Within PBEsol, Ir2P (Fm-3m) is found to have an incompressibility of 307 GPa. In the lab, Ir2P (Fm-3m) shows a bulk modulus of 306 GPa (cubic anti-fluorite (CaF2-type), 300 K, synchrotron powder XRD in diamond anvil cell).
Within PBEsol, Zn₃Au (Fm-3m, No. 225) is found to have a density of states within about 0.2 eV of the Fermi energy of 0.203 states/eV per atom and a Fermi-surface average of v_F of 14.26 10⁵ m/s.
Mo₂Al₃ (I4/mmm, No. 139) was studied in PBE, where its volume per atom equals 15.5 Å³ per atom.
half-Heusler LiZnP (under 6 GPa pressure) was studied in LDA, where its volume per atom equals 13.7 Å³ per atom. Measurements on LiZnP (F-43m) at ambient pressure find a volume of 16.08 Å³/atom (diffraction).
Within r2SCAN+D3(BJ), GeSSe (P3m1, No. 156) (uniaxially strained by -1.5% along [0001]) is found to have a volume per atom of 20.9 Å³ per atom.
Hf₂TiNbN₄ (I-4m2, No. 119) was studied in SevenNet-l3i5 (machine-learned potential), where its second-order elastic constant C44 equals 76.35 GPa, its Poisson's ratio (Hill) equals 0.330, its v_L (polycrystal) equals 6.271 km/s, its transverse elastic wave velocity in the polycrystal equals 3.162 km/s and its θ_D^el equals 473.4 K.
Within PET-MAD-S 1.6 (machine-learned potential), MoH₂ (Fm-3m, No. 225) is found to have a volume per atom of 7.1 Å³ per atom.
Within PBEsol, GaBAs₂ (P-4m2, No. 115) (-2% biaxial strain parallel to (001)) (remark: without LO-TO splitting) is found to have a highest phonon wavenumber at q = 0 (without LO–TO splitting) of 618 1/cm.
NaCl-type CaS (+2% uniaxial deformation along [001], cell otherwise fixed) was studied in PBEsol+D3 (remark: doubtful), where its average electron effective mass equals 0.38 m_e.
Within PBEsol, GaAs (under 3 GPa pressure) is found to have a lattice parameter along the a axis of 5.589 Å, a volumetric mass density of 5.504 g/cm³, an average distance from each atom to its closest neighbor of 2.420 Å, a minimum distance from Ga to its nearest neighbors of 2.420 Å, a longest Ga bond length in the first coordination shell of 2.420 Å and a (V − V_0)/V_0 of -3.795 %. In experiments on GaAs (zincblende, F-43m) at ambient pressure, a = 5.653 Å (300 K) and the density is 5.317 g/cm³.
Within PBEsol, Hf₂CP (P-3m1, No. 164) is found to have a second-order elastic constant C13 of 121.2 GPa, a second-order elastic constant C33 of 312.4 GPa, a second-order elastic constant C44 of 65.51 GPa, an intraband plasma frequency ω_p (isotropic average) of 3.670 eV, an intraband plasma frequency ω_p (E ∥ ab) of 3.761 eV and an intraband plasma frequency ω_p (E ∥ c) of 3.481 eV.
Within CHGNet 0.3.0 (machine-learned potential), Nb is found to have a volume per atom of 18.5 Å³ per atom. Experimentally, it has a volume of 17.98 Å³/atom (diffraction).
Within PET-OMAD-S (machine-learned potential), Mg2Si (Fm-3m) is found to have a volume per atom of 21.1 Å³ per atom. Experimentally, Mg2Si (Fm-3m) has a volume of 21.22 Å³/atom (diffraction).
Within r2SCAN, Hf₂Pd (I4/mmm, No. 139) (+0.5% biaxial strain parallel to (001)) is found to have a product of resistivity and electron mean free path in the ab plane of 11.99 10⁻¹⁶ Ω m², a ρλ along the c-axis of 12.84 10⁻¹⁶ Ω m², an E_strained − E_unstrained of 0.527 meV/atom and a direction-averaged in-plane stress σ_ip (positive for tension) of 0.950 GPa.
Within PBEsol, rutile-type SiO₂ (uniaxially strained by -2% along [110]) (remark: without LO-TO splitting) is found to have a highest phonon wavenumber at q = 0 (without LO–TO splitting) of 953 1/cm. Experiment gives unstrained SiO2 (P42/mnm) a highest zone-centre phonon of 966.2 cm⁻¹ (Raman).
Within PBE, CsCl-type RbCl (constrained to the CsCl lattice) (remark: without LO-TO splitting) is found to have a highest phonon wavenumber at q = 0 (without LO–TO splitting) of 36 1/cm. Experimentally, RbCl (Fm-3m) has a highest zone-centre phonon of 118 cm⁻¹ (film, far-infrared transmission).
Within PET-OMAD-S (machine-learned potential), pyrite-type FeSe₂ is found to have a modulus of rigidity (Hill average) of 108.0 GPa, a VRH Young's modulus of 256.8 GPa, a second-order elastic constant C11 of 315.1 GPa, a second-order elastic constant C12 of 48.46 GPa, a second-order elastic constant C44 of 93.81 GPa and a Poisson's ratio (Hill) of 0.188.
hexagonal diamond Sn (P6₃/mmc, No. 194) was studied in PBE, where its volume per atom equals 37.3 Å³ per atom. In experiments on Sn (I41/amd), the volume is 27.06 Å³/atom (298 K, diffraction).
ScInN₂ (P3m1, No. 156) was studied in LDA, where its average electron effective mass equals 0.20 m_e.
LiScS₂ (R-3m, No. 166) (under 2 GPa pressure) was studied in PET-OMat-S (machine-learned potential), where its volume per atom equals 17.4 Å³ per atom.
zinc-blende CdTe (F-43m) was studied in MS2, where its calculated smallest valence-to-conduction band gap at the same k-point equals 1.022 eV. In the lab, it shows a band gap of 1.5 eV (bulk).
Within LDA, LiTlSe₂ (I-42d, No. 122) is found to have a volume per atom of 25.7 Å³ per atom.
AuCu3-type ScGa₃ was studied in PBEsol, where its lattice parameter along the a axis equals 4.054 Å, its volumetric mass density equals 6.334 g/cm³ and its average distance from each atom to its closest neighbor equals 2.867 Å. Experimentally, it has a = 4.095 Å (diffraction).
Within PBEsol, Ta₂VNbC₂ (P3m1, No. 156) (remark: without LO-TO splitting) is found to have a highest phonon wavenumber at q = 0 (without LO–TO splitting) of 676 1/cm.